[GLLB-SC] GeS [R3m], sheet, 1 layer: calculated lowest direct bandgap = 4.454 eV; vs measured: bulk GeS (Pnma): smallest direct gap = 1.7 eV (single crystal, 20 K, photoreflectance)
[PBEsol] NiGe, (001) film, about 9 Å thick: vacuum work function = 4.6 eV
[PBEsol] tungsten [Im-3m, #229], (110) surface, 6.7 Å slab: specific surface energy = 3.7 J/m^2; vs measured: W (Im-3m): mean surface energy = 2.9 J/m² (crystal-vapor)
[PBE] coesite (silica), Al at the Si position (Al_Si) (site 2 of 2), site fraction 1/8: unit-cell edge length a = 7.378 Å, unit-cell parameter b = 12.75 Å, lattice parameter c = 7.380 Å, average distance from the impurity site to the 4 nearest atoms = 1.749 Å, change in cell volume per atom = 4.273 %
[PBEsol] ilmenite CdSnO3 [R-3], (0001) surface, 15.0 Å film: ionisation energy = 6.4 eV
[MACE-MPA-0 (machine-learned potential)] ScTaInC [P-6m2, #187], neutral O interstitial (Oᵢ), relative to the pure elements, supercell of 32 atoms: ΔE_f = -4.1 eV
[PBE+D3(BJ)] 1T-PtSSe, I at the S position (I_S), site fraction 1/9: substitutional energy = 1.0 eV
[SCAN] Ga₅AlPN₂As₃ [Pm, #6] (remark: doubtful: it includes the strain energy of another functional's geometry): ΔH_f = -0.2 eV atom⁻¹
[PBE] Ag2Se [Cmcm]: calculated lowest direct bandgap = 0.567 eV; vs measured: Ag2Se (orthorhombic, P212121): band gap = 0.15 eV
[PBEsol] CrGaO₃ [R3c, #161], neutral missing O atom (v_O), relative to the pure elements, supercell of 40 atoms: ΔE_f = 4.8 eV
[PET-OMAD-S (machine-learned potential)] LiBC₅ [Amm2, #38], (010) surface, 7.6 Å slab: specific surface energy = 3.6 J/m^2
[PBEsol] L10 NiFe [P4/mmm], (110) surface, 8.9 Å film (remark: doubtful: it includes the strain energy of another functional's geometry): specific surface energy = 2.8 J/m^2
[r2SCAN] lanthanum yttrium oxide [C2/m, #12]: atomic volume = 15 Å³/atom
[PBE] beta-gallium(III) oxide, (100) surface, 6.0 Å slab (remark: doubtful: it includes the strain energy of another functional's geometry): specific surface energy = 0.5 J/m^2
[PBEsol] InGaAlAs₃ [P3m1, #156], (11-20) surface, 8.2 Å slab: calculated VBM–CBM gap = 1.0 eV
[PBEsol] ordered Sn₀.₁₂₅Ge₀.₈₇₅ [Amm2, #38], neutral Sn-on-Ge antisite defect (Sn_Ge) (site 5 of 5), cell size N_atoms = 32: average outward movement of the atoms coordinating the defect site = 0.119 Å, largest atomic shift in the host crystal = 0.126 Å
[r2SCAN+rVV10] SrIn₂Al₂ [Imm2, #44], (100) surface, 9.4 Å slab: vacuum work function = 3.9 eV
[PBE+D3(BJ)] ordered BeTe₀.₂₅Se₀.₇₅ [P-43m, #215]: hole effective mass (harmonic mean over directions) = 0.330 m_0
[MACE-MPA-0 (machine-learned potential)] Ga₃As₂Sb [I-4m2, #119]: atomic volume = 26 Å³/atom
[rVV10] Hf2Sn2Se3S5 [Cm], sheet, 2 layers (remark: doubtful): vacuum work function = 6.3 eV
[PBEsol] ruthenium aluminide [P4/mmm, #123], ε_biaxial = +3%, strain plane (001): unit-cell edge length a = 3.065 Å, lattice parameter c = 2.901 Å
[PBEsol] Sr₂PH [P3m1, #156], (11-20) surface, 8.8 Å slab: electron affinity = 2.0 eV
[LDA] Al₂B₃N₅ [R3m, #160], neutral missing B atom (v_B) (site 3 of 3), relative to the pure elements, supercell of 40 atoms (remark: doubtful: it includes the strain energy of another functional's geometry): ΔE_f = 7.2 eV
[EAM (force field)] L1₂-ordered AgPt₃, (111) surface, 4.5 Å slab: specific surface energy = 1.8 J/m^2